Calculated properties

CaAl2Si2-type BaCd2As2 (P-3m1), at 0.5 GPa | mBEEF | computed lowest direct band-gap energy E_dir: 0.735 eV; vs lab value: BaCd2As2 (P-3m1) at ambient pressure: band gap = 0.73 eV (powder, photoluminescence)
HgZn2S3 (R3m) | r²SCAN50 | computed lowest direct band-gap energy E_dir: 4.408 eV
Sn2Ge2SSe3 (Pm), +2% biaxial strain in the (001) plane | r²SCANh+SOC | computed lowest direct band-gap energy E_dir: 1.642 eV
Ag2UO4 (I4/mmm) | HISS+SOC | computed lowest direct band-gap energy E_dir: 3.310 eV | Voigt–Reuss–Hill shear modulus: 27.93 GPa | Young's modulus (Voigt–Reuss–Hill average): 76.74 GPa | c11: 171.3 GPa | c12: 71.54 GPa | c13: 70.05 GPa
Sn2OFBr (Cmme), +5.4% shear strain between [010] and [001] | GGA-PBEsol | computed lowest direct band-gap energy E_dir: 1.663 eV
ordered Mg0.2Cd0.8Te (R3m), +0.75% uniaxial strain along [1-100] | GGA-PBEsol | computed lowest direct band-gap energy E_dir: 0.836 eV
AlBN2 (Cm), +0.5% biaxial strain in the (010) plane | rev-vdW-DF2 | computed lowest direct band-gap energy E_dir: 2.815 eV
ZnTe (F-43m), +2.4% uniaxial strain along [110], other dimensions held | SCAN | computed lowest direct band-gap energy E_dir: 1.389 eV; vs lab value: unstrained ZnTe (F-43m): band gap = 2.26 eV
YSc2Ga3N6 (P-3m1), on the lattice of YSc2Al3N6 | HSE | computed lowest direct band-gap energy E_dir: 1.713 eV
Rb2PdF3Cl (Amm2), +6.75% shear strain between [001] and [010] | HSE | computed lowest direct band-gap energy E_dir: 3.798 eV | strain energy: 4.407 meV atom⁻¹ | shear component of the stress tensor: 0.890 GPa
ZrGe2O6 (P-31m) | HISS+SOC | computed lowest direct band-gap energy E_dir: 6.440 eV
BaMgBiF (P4/nmm) | AM05 | computed lowest direct band-gap energy E_dir: 1.152 eV; vs lab value: band gap = 0.9 eV (LaOAgS-type (1111) tetragonal, powder, diffuse reflectance)